crystal  space group  case  theory  remark  result  experimental value
Sr2RuSnO6  I4/m  +1% biaxial strain in the (100) plane  BLYP  not the ground state  N(E) within ~0.2 eV of EF 0.443 states/eV per atom; near-EF spin polarization -99.44 %; largest local magnetic moment (spin contribution) 1.361 μ_B  -
Ni2GeSi  Pmc21, orthorhombic  +1% biaxial (010) strain at constant perpendicular cell length  DFT-PBE  -  N(E) within ~0.2 eV of EF 0.278 states/eV per atom; ΔE vs. the undeformed cell 2.758 meV/atom; average in-plane normal stress (+ tensile, − compressive) 3.428 GPa  -
TaSbO5  I4mm, tetragonal  under 5 GPa pressure  DFT-PBE  -  theoretical Eg (direct) 2.021 eV  -
TaMnCoAl  F-43m  +1.5% uniaxial strain along [110]  DFT-PBE  -  ΔE vs. the undeformed cell 2.779 meV/atom; uniaxial stress σ (positive in tension) 4.598 GPa  -
TiMoAl2  Amm2, orthorhombic  -  SCAN  doubtful: it includes the strain energy of another functional's geometry  E_f -0.29 eV per atom  -
CsBa2AsCl2  P-6m2, hexagonal  uniaxial strain ε = +2.25% along [11-20]  HSE06@PBE  -  theoretical Eg (direct) 1.613 eV  -
Cr6Co16Si7  I4/mmm, tetragonal  -  DFT-PBE  -  E_f -0.24 eV per atom  -
B3As2Sb  P3m1, trigonal  uniaxial strain ε = -0.8% along [0001]  DFT-PBEsol  -  cell volume per atom 15.0 Å3/atom  -
zinc-blende GaAs  F-43m, cubic  under +2.25% shear between [110] and [001]  DFT-PBEsol  -  ΔE vs. the undeformed cell 1.921 meV/atom; shear stress τ 1.196 GPa  -
AgAuS  Cmcm, orthorhombic  +0.75% equibiaxial strain in (001)  DFT-PBEsol  -  length of lattice vector a 4.495 angstrom; unit-cell parameter b 7.228 angstrom; cell parameter along the c axis 7.377 angstrom; ρ_calc 9.337 g/cc; average nearest-neighbor distance 2.391 angstrom; shortest bond length from Ag to its first coordination sphere 2.415 angstrom  unstrained AgAuS (petrovskaite): density = 9.44 g/cm³ (X-ray density)
vacancy-ordered double perovskite Cs2PtCl6  Fm-3m  +0.75% biaxial strain in the (001) plane  WC  doubtful  harmonic average of the effective mass of holes over crystal directions 3.308 m₀  -
Mn2GeMoO7  Cm, monoclinic  -3% biaxial (001) strain at constant perpendicular cell length  DFT-PBEsol  doubtful  theoretical electronic band gap 0.43 eV  -
L12 TiAl3  Pm-3m, cubic  -  DFT-r2SCAN  -  polycrystalline shear wave velocity 4.781 km s⁻¹; Debye temperature from elastic constants 632.2 K  TiAl3 (I4/mmm): Debye temperature = 681 K (single crystal, 295 K, from elastic constants, ultrasonic velocities)
HfMoS5  I4mm, tetragonal  under 1 GPa pressure  DFT-PBE  -  N(E) within ~0.2 eV of EF 0.534 states/eV per atom  -
Mg3Sn2O5  I4/mmm, tetragonal  -  revPBE  -  electron band mass 0.29 m₀  -
YSc2AlN4  Cm, monoclinic  -0.75% equibiaxial strain in (100)  r2SCAN+rVV10  -  theoretical electronic band gap 0.78 eV  -
rock-salt CaSe  Fm-3m, cubic  uniaxial strain ε = -1.2% along [111]  PBE0  -  theoretical electronic band gap 3.67 eV  unstrained CaSe (NaCl structure, Fm-3m): band gap = 3.85 eV (2 K, indirect, X-Gamma)
CoFe  R-3m, rhombohedral  -  DFT-PBE  -  length of lattice vector a 2.538 angstrom; cell parameter along the c axis 12.27 angstrom; ρ_calc 8.354 g/cc; average nearest-neighbor distance 2.515 angstrom  CoFe (phase not stated): density = 8.3 g/cm³ (Permendur, nominal 50% Co)
FeCo3PtNi3  P-4m2, tetragonal  -  WC  -  magnetic moment 1.23 Bohr magnetons per atom  -
YSc2GaN4  P2/m  -  GW (G0W0 from PBE)  -  theoretical Eg (direct) 1.178 eV  -
HfSnS2Se2  -  atomically thin sheet, isotropic in-plane strain of -0.8%  DFT-PBEsol  -  electron work function 6.05 eV  -
Sn2CO2  I-4m2  -  r2SCAN+rVV10  -  cell volume per atom 14.2 Å3/atom  -
In3GaP4  Amm2  -1.5% biaxial strain in the (001) plane  DFT-PBEsol  -  harmonic average of the effective mass of holes over crystal directions 0.139 m₀; ΔE vs. the undeformed cell 3.471 meV/atom; average in-plane normal stress (+ tensile, − compressive) -1.536 GPa  -
Cd4Sb2Se  P-6m2, hexagonal  -  PET-OMAD-S (machine-learned potential)  -  E_f -0.02 eV per atom  -